Calculated properties

## BaBiMg2Sb (P3m1)
PBEsol+D3(BJ) results
cell volume per atom: 31.0 Å³ per atom

## MgScPt (Cmcm), -4.5% biaxial strain in the (001) plane
PBEsol results
cell volume per atom: 17.6 Å³ per atom

## FeLa2MnO6 (R-3)
r2SCAN+rVV10 results
cell volume per atom: 11.6 Å³ per atom

## Al4Sr (I4/mmm)
SevenNet-l3i5 (machine-learned potential) results
cell volume per atom: 21.8 Å³ per atom

## GeMg2N4Si (I-4)
r2SCAN+D3(BJ)-ATM results
cell volume per atom: 11.0 Å³ per atom

## ordered Zr0.5Ti0.5Se2 (P2/m), (100) plane strained biaxially by -1.5%
rVV10 results
cell volume per atom: 23.8 Å³ per atom
experiment: unstrained Zr0.5Ti0.5Se2 (P2/m): volume = 23.13 Å³/atom (diffraction)

## TaTi3Mo4 (Pmmm)
r2SCAN+SOC results
cell volume per atom: 15.9 Å³ per atom

## layered hexagonal MgMoN2, +1% [0001] uniaxial strain
PET-OMat-S (machine-learned potential) results
cell volume per atom: 9.9 Å³ per atom
experiment: unstrained MgMoN2 (P63/mmc): volume = 9.68 Å³/atom (298 K, diffraction)

## AgAlSnS4 (I-4)
r2SCAN results
cell volume per atom: 24.2 Å³ per atom

## AsAuCs2 (Cmcm), under an applied pressure of 8 GPa
r2SCAN results
cell volume per atom: 28.9 Å³ per atom

## BCRb (P63/mmc)
PBEsol results
cell volume per atom: 12.5 Å³ per atom

## B2Cr3V (Fmm2)
PBEsol results
cell volume per atom: 9.4 Å³ per atom

## HfSiO4 (I41/amd), at 20 GPa
PET-OMAD-S (machine-learned potential) results
cell volume per atom: 9.9 Å³ per atom
experiment: HfSiO4 (I41/amd) at ambient pressure: volume = 10.73 Å³/atom (diffraction)

## O4SiZr (I-4m2)
PET-OMat-S+D3(BJ) (machine-learned potential) results
cell volume per atom: 11.5 Å³ per atom
experiment: O4SiZr (I41/amd): volume = 10.88 Å³/atom (diffraction)

## PdRhY2 (Fm-3m)
MS2 results
cell volume per atom: 20.5 Å³ per atom

## TaNbGe3As (Cm)
PBEsol results
cell volume per atom: 17.3 Å³ per atom

## Rh2Al3 (I4/mmm)
r2SCAN results
cell volume per atom: 13.7 Å³ per atom

## Al2BaPo4 (I422)
HSE06 results
cell volume per atom: 38.3 Å³ per atom

## N2NbZr (Pmmn)
PET-MAD-S 1.6 (machine-learned potential) results
cell volume per atom: 11.5 Å³ per atom

## Co6In4MnV (C2/m)
SevenNet-0 (machine-learned potential) results
cell volume per atom: 14.2 Å³ per atom

## Cd2HgSeTe2 (Cm)
r2SCAN results
cell volume per atom: 33.1 Å³ per atom

## hcp Cd
optB86b-vdW results
cell volume per atom: 21.8 Å³ per atom
experiment: volume = 21.59 Å³/atom (diffraction)

## Ag3Bi6NiPt2 (R-3)
mBEEF results
cell volume per atom: 23.4 Å³ per atom

## SrOs2O6 (P-31m)
SOGGA11 results
cell volume per atom: 15.1 Å³ per atom